NiMo2W2 in P1, -1.5% biaxial strain in the (001) plane by r2SCAN => lattice parameter a 3.155 Å, b-axis length 5.176 Å, c 5.011 Å, theoretical density 13.88 g/cm^3, average nearest-neighbor distance 2.638 Å, d_min(W–first shell) 2.634 Å
Ni7Co2Mn3 in Pmmm, -0.75% uniaxial strain along [100] by PET-OMat-S (machine-learned potential) => atomic volume 11.2 Å3/atom
Cd3Zn2S3Te2 in R3m by PBEsol => lowest zone-centre optic mode frequency (negative when imaginary) 24.68 cm^-1
chalcopyrite CuBSe2 in I-42d, -4.5% biaxial strain in the (001) plane, other dimensions held by SOGGA11 => computed energy gap 1.10 eV
Al2CO in R-3m by MACE-MPA-0 (machine-learned potential) => single-crystal elastic constant C44 70.53 GPa, νH 0.303, polycrystalline longitudinal sound velocity 9.427 km s⁻¹, transverse elastic wave velocity in the polycrystal 5.014 km s⁻¹, Debye temperature ΘD from the average sound velocity 766.0 K
CrPdNi6 in P4/mmm by PET-OMat-S (machine-learned potential) => atomic volume 11.4 Å3/atom
Au2Ni in Cmcm by TM (remark: doubtful) => DOS within ~0.4 eV of EF 1.094 states/eV per atom
Fe2Co in P-3m1, +2.4% biaxial strain in the (0001) plane, other dimensions held by HSE12s => computed energy gap 0.00 eV
Hf6RhIn2 in P-62m by SevenNet-0 (machine-learned potential) => G_VRH 15.12 GPa, E_VRH 43.21 GPa, single-crystal elastic constant C11 114.2 GPa, single-crystal elastic constant C12 95.64 GPa, single-crystal elastic constant C13 92.84 GPa, single-crystal elastic constant C33 123.2 GPa
CH7N7O4 in Pc, at 3 GPa by HSE06+D3 => computed minimum direct band gap 3.429 eV
Ce2ZnNiN in P4/mmm by MACE-MPA-0 (machine-learned potential) => atomic volume 18.4 Å3/atom
GaAsO4 in C2221 by PBEsol => atomic volume 15.0 Å3/atom [lab value: GaAsO4 (P3121): volume 13.63 Å³/atom (293 K, diffraction)]